Calculated properties

Formula & Space group & Case & Method & Remark & Net moment [μB per atom] & expt. \\
\hline
InFeGdO$_{4}$ & I4mm & - & DFT (PBEsol) & - & 1.4 & - \\
L10 FePt & P4/mmm & - & LDA (VWN) & - & 0.0 & net moment = 1.7 μB/atom \\
EuSi$_{3}$ & P4/mmm & - & DFT (r2SCAN) & - & 0.0 & - \\
NiPtCo$_{6}$Fe$_{6}$ & P4mm & at 8 GPa & DFT (PBEsol) & - & 2.0 & - \\
copper chromium disulfide (CuCrS$_{2}$) & R3m & - & revPBE & - & 0.7 & - \\
Mn2BiBr & R3m & - & DFT (PBEsol) & - & 0.1 & - \\
MoReS3Se & P3m1 & - & TPSS & - & 0.0 & - \\
ZrTi$_{2}$BaO$_{6}$ & R32 & at 6 GPa & DFT (r2SCAN) & - & 0.2 & - \\
Bi$_{3}$NiSr$_{3}$ & Cmce & - & DFT (PBE) & - & 0.0 & - \\
NiPt & P4/mmm & on the lattice of NiFe & DFT (PBEsol) & - & 0.0 & unstrained NiPt (disordered, Fm-3m): saturation moment per atom = 0.25 μB (disordered, vibrating sample magnetometer) \\
MnKCO$_{3}$F & P$\bar{6}$m2 & - & DFT (r2SCAN) & not the ground state & 0.7 & - \\
VFeCoGe & F-43m & - & DFT (LDA) & - & 0.5 & VFeCoGe (alloy, Im-3m): saturation moment per atom = 0.4481 μB (100 K, magnetization isotherm to 3 T) \\
NaNiNbO4 & P4322 & - & PBE+U & - & 0.0 & - \\
Rh$_{3}$Pt$_{7}$ & P3m1 & - & DFT (PBEsol) & doubtful & 0.0 & - \\
Ga$_{2}$MnTi & Cmmm & +1.5% biaxial strain in the (001) plane & DFT (LDA) & - & 0.5 & - \\
CuMg$_{2}$O$_{3}$ & Immm & +1.6% uniaxial strain along [010] & DFT (PBE) & - & 0.2 & - \\